DFT results

According to PBE+D3(BJ), WSSe [P-6m2] (biaxially strained by -1% in the (0001) plane) has a calculated bandgap of 0.9 eV. Measurements on WSSe (P3m1) find an optical gap of 1.84 eV (film, 1 layer, photoluminescence band centre).

According to HSE06, hexagonal CdTe has a calculated bandgap of 1.6 eV. Experimentally, CdTe (P63mc) has a band gap of 1.47 eV (film, UV-Vis absorption).

According to GGA-PBE, LiCuMn2O4 [P-1] (biaxially strained by -3.6% in the (001) plane) (remark: doubtful: the cells may differ in a second way, such as a distortion that only some of them made, so their differences needn't come from the stated change) has a strain energy per atom of 20.69 meV per atom and a mean in-plane stress σ_∥ (positive = tensile) of -7.427 GPa.

At the GGA-PBE level, ilmenite-type MnGeO3 [R-3] (+2.4% biaxial strain in the (0001) plane, other dimensions held) shows a calculated minimum direct band gap of 0.974 eV.

At the r²SCAN level, Ag2CuSn [P3m1] (6 GPa) shows a volume change of -6.054 %.

At the LDA level, CoCuTe4 [P21/c] (+1.5% biaxial strain in the (001) plane) shows an electronic DOS in a window of about ±0.4 eV centered on the Fermi energy of 0.438 states/eV per atom, a strain energy per atom of 5.773 meV per atom and a mean in-plane stress σ_∥ (positive = tensile) of 2.828 GPa.

According to PBE+D3(BJ), Pt2TeSe3 [P2/m] (+2% biaxial strain in the (001) plane) (remark: doubtful) has an electronic DOS in a window of about ±0.4 eV centered on the Fermi energy of 0.293 states/eV per atom.

At the WC level, SnTiC2 [R-3m] (3 GPa) shows an electronic DOS in a window of about ±0.2 eV centered on the Fermi energy of 0.208 states/eV per atom and an average v_F of 5.135 10⁵ m/s.

At the GGA-PBE level, Mn2YNbO6 [Cc] (remark: doubtful) shows a conduction-band effective mass of 5.57 m_0.

At the LAK level, Sn3Ge2Si [Cm] shows an electronic DOS in a window of about ±0.2 eV centered on the Fermi energy of 0.023 states/eV per atom.

At the HSE06@PBE level, W2Mo2S7Se [Pm] (-3% [010] uniaxial strain) shows a calculated minimum direct band gap of 1.731 eV.

According to GGA-PBEsol, SrAg2O2 [I41/amd] has a reciprocal of the direction-averaged inverse hole effective mass of 0.473 m_0.

At the PET-OMAD-S (machine-learned potential) level, Ge5Si3 [P3m1] (-1% [11-20] uniaxial strain) shows a strain energy per atom of 0.837 meV per atom and a longitudinal stress in uniaxial tension (+) or compression (−) of -1.223 GPa.

At the GGA-PBEsol level, AlH2F [P4/mmm] (on the lattice of GaH2F) (remark: without LO-TO splitting) shows a maximum zone-center phonon frequency (no LO-TO splitting) of 1884 cm-1.

According to PET-OMat-S (machine-learned potential), Fe5Co2Pt2Pd [P4/mmm] has a C44 of 104.6 GPa, a polycrystalline Poisson's ratio ν (Hill average) of 0.310, a polycrystalline longitudinal sound velocity of 4.985 km/s, a transverse wave speed c_T in a polycrystalline solid of 2.614 km/s and an elastic Debye temperature θ_D of 370.6 K.

According to GGA-PBEsol, LuGaO3 [P3m1] (under biaxial strain of -3.6% in the (0001) plane, other dimensions fixed) (remark: without LO-TO splitting) has a maximum zone-center phonon frequency (no LO-TO splitting) of 713 cm-1.